First-principles data

Formula & Space group & Case & lab value & Theory & Remark & Result \\
\hline
TaIrAl$_2$ & I$\bar{4}$m2 & ε_[110] = +2.4%, uniaxial & - & PBEsol & - & volume 15.3 Å³/atom \\
SiGe$_3$C$_4$ & P$\bar{4}$3m & under biaxial strain of -1.5% in the (111) plane & - & PBEsol & - & volume 11.2 Å³/atom \\
1T-TiSe$_2$ & - & - & volume = 21.80 Å³/atom (diffraction) & PBE+D3(BJ) & - & volume 20.5 Å³/atom \\
wurtzite LiF & P6$_3$mc & - & LiF (NaCl structure, Fm-3m): band gap = 13.6 eV & GW (G₀W₀@PBE) & - & calculated band gap 12.15 eV \\
TaNbS$_5$ & Amm2 & - & - & SevenNet-l3i5 (machine-learned potential) & doubtful: it relaxed to a cell whose proportions differ from the given one's by over 8% & formation energy -0.64 eV/atom \\
V$_2$SiGe$_3$ & Amm2 & - & - & RPBE & - & calculated band gap 0.00 eV \\
PtCu$_3$Sn$_4$ & P2/m & under biaxial strain of +2% in the (010) plane & - & PBE & - & lattice constant a 5.324 Å; lattice constant b 4.121 Å; lattice constant c 7.335 Å; density 8.880 g/cm³; mean distance to the nearest neighbour 2.697 Å; shortest distance from Sn to its first shell of neighbours 2.728 Å \\
Sc$_2$In$_3$AlN$_6$ & Fmmm & [010], [001] shear strain component = +1.5% & - & PBE & doubtful: the k-points may have missed a band edge, or a crossing of bands & hole mass (harmonic mean over directions) 0.604 m_e \\